First-principles data

[DFT-PBE] rhombohedral BTO: volume per atom = 13.4 Å³ per atom; vs experiment: volume = 12.84 Å³/atom (diffraction)